Calculations on NiAs-type MnSb (P63/mmc) (no spin) with RPBE yield a volume of 18 Å³ per atom. Experiment gives MnSb (P63/mmc) a volume of 21.42 Å³/atom (diffraction).
Calculations on Nb3AsP2 (Cm, No. 8) (Cm-ordered, unlike-pair fraction 42%) with GGA-PBEsol yield a volume of 16 Å³ per atom.
Calculations on Ta2NbN3 (Cm) (+2% biaxial strain in the (001) plane) with GGA-PBE yield a volume of 11 Å³ per atom.
Calculations on monoclinic HfO2 (P21/c) (-1% biaxial strain in the (100) plane) with GGA-PBEsol yield a volume of 11 Å³ per atom. Experiment gives unstrained HfO2 (P21/c) a volume of 11.53 Å³/atom (diffraction).
Calculations on TiHfCN (P4/mmm, No. 123) (-1% equibiaxial strain in (001)) with r²SCAN yield a volume of 11 Å³ per atom.
Calculations on LiScFe2O4 (P4/mmm, No. 123) (at 8 GPa) with GGA-PBE yield a volume of 10 Å³ per atom.
Calculations on Sc6GaN7 (Immm, No. 71) (-0.5% equibiaxial strain in (001)) with SevenNet-l3i5 (machine-learned potential) yield a volume of 11 Å³ per atom.
With GGA-PBE, we obtain for GaAlN2 (P3m1) (+1.5% biaxial strain in the (11-20) plane) a volume of 11 Å³ per atom.
Calculations on ordered ZnSe0.5Te0.25S0.25 (Pmm2, No. 25) with r²SCAN yield a volume of 23 Å³ per atom.
Calculations on HfNiGeSi (Pm, No. 6) with GGA-PBEsol yield a volume of 15 Å³ per atom.
With PBE+D3(BJ), we obtain for Ga2PSb (P-4m2) (+3% biaxial strain in the (001) plane) a volume of 25 Å³ per atom.
Calculations on tin carbide (P63mc, No. 186) with PET-OMAD-S (machine-learned potential) yield a volume of 16 Å³ per atom.